Simulation summary

Q: What does r²SCAN give for a neutral Ir vacancy in Sr2Ir2O7 (space group Fd-3m) (44-atom cell) (remark: doubtful)?
A: The mean outward shift of the defect site's first shell of neighbours is 0.162 Å and the largest shift of a host atom is 0.192 Å.

Q: What does OFR2 give for MoIr5RhGa (space group Pmmm)?
A: The volume is 14 Å³/atom.

Q: What does PET-OMAD-S+D3(BJ) (machine-learned potential) give for a neutral Zn vacancy in CsKZn2As2 (space group P-3m1) (24-atom cell, from the pure elements)?
A: The defect formation energy is 1.9 eV.

Task: estimate the r2SCAN+rVV10 result for the (110) surface of Hf3Cu (space group P4/mmm) (6.6 Å film).
Answer: surface energy 2.1 J/m2

Q: What does r²SCAN give for the (110) face of PbClBr (space group Pnma) (7.8 Å film)?
A: The ionization energy is 7.0 eV.

Task: estimate the r²SCAN result for the (100) surface of SnS (space group I4/m) (16.6 Å film).
Answer: surface energy 0.1 J/m2

Q: What does rev-vdW-DF2 give for BiSb3S2Se2Te2 (space group Pm)?
A: The volume is 29 Å³/atom.

Q: What does SevenNet-0 (machine-learned potential) give for Mg2MnCoNi4N2 (space group I4/mmm) (remark: not the ground state)?
A: The energy of formation is -0.2 eV/atom.

Q: What does HSE give for a neutral V-on-Ta antisite (site 1 of 2) in Ta2NbV2N5 (space group P3m1) (40-atom cell, from the pure elements) (remark: doubtful: it includes the strain energy of another functional's geometry)?
A: The defect formation energy is 0.1 eV.

Task: estimate the BEEF-vdW result for ScSbTe3 (space group Pnma).
Answer: hole mass (harmonic mean over directions) 0.795 m_e

Task: estimate the MACE-MPA-0 (machine-learned potential) result for W3Ir2Ni (space group Amm2).
Answer: volume 15 Å³/atom

Task: estimate the HSE result for CuPdCo8Ni (space group Cm) (remark: doubtful: it relaxed to a cell whose proportions differ from the given one's by over 8%).
Answer: volume 12 Å³/atom

Task: estimate the HSE06+D3(BJ) result for Te incorporated on the S sublattice (site 2 of 3) in Ga6Al2Se5S3 (space group P3m1) (1 in 9) (remark: doubtful: it includes the strain energy of another functional's geometry).
Answer: substitution energy 0.9 eV

Q: What does HSE give for the (010) face of In4AlPSb4 (space group Imm2) (11.2 Å film)?
A: The mean distance to the nearest neighbour is 2.678 Å, the distance between the film's outermost nuclei is 9.465 Å and the shortest distance between two atoms is 2.547 Å.

Q: What does SOGGA give for the (10-10) face of Y3NiGa3Sn2 (space group P-62m) (12.4 Å film)?
A: The density of states within about 0.2 eV of the Fermi level is 0.519 states/eV per atom.

Task: estimate the HSE result for ordered SnS1.5Se0.5 (space group P3m1).
Answer: calculated widest gap near the Fermi level 1.450 eV and calculated gap between filled and empty levels 1.450 eV

Q: What does GGA-PBEsol give for a neutral Nb-on-Ta antisite in TaNb7N4 (space group P3m1) (48-atom cell, from the pure elements)?
A: The defect formation energy is 0.0 eV.

Q: What does HSE give for Ta incorporated on the vanadium sublattice in distrontium divanadate (space group C2/m) (1 in 6)?
A: The calculated widest gap near the Fermi level is 5.084 eV and the calculated gap between filled and empty levels is 5.084 eV.
In experiments on undoped Sr2V2O7 (P-1), the band gap is 2.97 eV (powder, UV-visible absorption edge).

Task: estimate the HSE result for the (100) face of ytterbium vanadate (space group I41/amd) (3.5 Å film).
Answer: calculated band gap 4.2 eV
Experimentally, bulk YbVO4 (I41/amd) has a band gap of 3.79 eV (optical absorption).

Q: What does optPBE-vdW give for the (100) face of PdAuAgIn (space group I-4m2) (10.4 Å film) (remark: doubtful)?
A: The density of states within about 0.2 eV of the Fermi level is 0.385 states/eV per atom.

Q: What does HSE give for the (11-20) surface of Pt2SnBi (space group P-6m2) (10.6 Å film) (remark: doubtful: it includes the strain energy of another functional's geometry)?
A: The surface energy is 0.8 J/m2.

Q: What does r²SCAN give for Co incorporated on the Ni sublattice in NiAlGe (space group F-43m) (1 in 8)?
A: The density of states within about 0.4 eV of the Fermi level is 0.369 states/eV per atom.

Task: estimate the RS-DDH result for a neutral Zn vacancy (site 3 of 3) in MgCd2Zn3Se6 (space group Cm) (36-atom cell).
Answer: calculated widest gap near the Fermi level 1.690 eV, net spin moment of the cell 2 μB and largest spin moment on one atom 0.254 μB

Q: What does r2SCAN+SOC give for the (10-10) face of NbAu2 (space group P6/mmm) (12.0 Å film)?
A: The work function is 5.4 eV.

Q: What does r²SCAN give for Ge substituting for Si in FeAl3Si2 (space group Pbcn) (1 in 8)?
A: The density of states within about 0.4 eV of the Fermi level is 0.246 states/eV per atom.

Task: estimate the GGA-PBEsol result for a neutral Sn interstitial in Hf3Zr3MnSn2 (space group P31m) (27-atom cell).
Answer: density of states within about 0.4 eV of the Fermi level 0.786 states/eV per atom

Task: estimate the HSE result for the (110) face of LaScAl2 (space group P4/mmm) (7.5 Å film) (remark: doubtful: it includes the strain energy of another functional's geometry).
Answer: surface energy 1.1 J/m2

Task: estimate the GGA-PBEsol result for a (010) film of BiSb3Te6 (about 8 Å thick (on the ordered crystal's own axes)).
Answer: electron affinity 4.3 eV

Task: estimate the HSE result for the (001) surface of TlIO4 (space group I41/a) (12.6 Å film).
Answer: surface energy 0.1 J/m2

Q: What does r²SCAN give for the (100) face of BaPt3As (space group Cmcm) (12.7 Å film)?
A: The work function is 3.6 eV.

Q: What does HSE give for Li incorporated on the Zn sublattice in ordered Mg0.5Zn0.5O (space group I-42d) (under +0.75% of biaxial strain in the (001) plane, 25% Li)?
A: The calculated widest gap near the Fermi level is 3.381 eV, the calculated gap between filled and empty levels is 0.000 eV, the net spin moment of the cell is 1 μB and the largest spin moment on one atom is 0.229 μB.
Experiment gives Mg0.5Zn0.5O (alloy, P63mc) a band gap of 4.5 eV (film).

Q: What does GGA-PBEsol give for a neutral N vacancy (site 3 of 4) in Zr3WN6 (space group Cmc21) (40-atom cell, from the pure elements)?
A: The defect formation energy is 2.5 eV.